tetragonal YScN2(110) slab (space group P4/mmm, No. 123), 11.8 Å thick layer / WC / ionization potential 3.0 eV
PtGa (space group P213) / r²SCAN / ΔEf -0.7 eV per atom; vs experiment: formation enthalpy = -114.6 kJ/mol (298 K, direct synthesis calorimetry)
orthorhombic SrSnO3 (space group Pnma), (001) surface, 8.7 Å film / GGA-PBE / ionization potential 5.8 eV; vs experiment: SrSnO3 (Pnma): ionisation energy = 7.923 eV (film, 11 nm, in situ UPS)
rhombohedral Ga4P2AsSb(11-20) slab (space group R3m, No. 160), 6.0 Å thick layer / r²SCAN / computed band gap 0.4 eV
monoclinic Al3In5P2As2Sb4 (space group Cm, No. 8) / PBE+D3 / V/N 29 Å^3/atom
LiBeAs (space group P4/nmm), (100) surface, 9.4 Å film / SCAN / E_vac − E_CBM 3.0 eV
tsumoite (BiTe), neutral Bi vacancy (site 1 of 3), supercell size: 36 atoms / PBE+D3(BJ) / average outward displacement of the defect's nearest neighbors -0.017 Å / maximum host-atom displacement 0.212 Å
rhombohedral RuCuAl4 (space group R-3m, No. 166) / GGA-PBEsol / cell parameter a 4.079 Å / c-axis lattice parameter 20.26 Å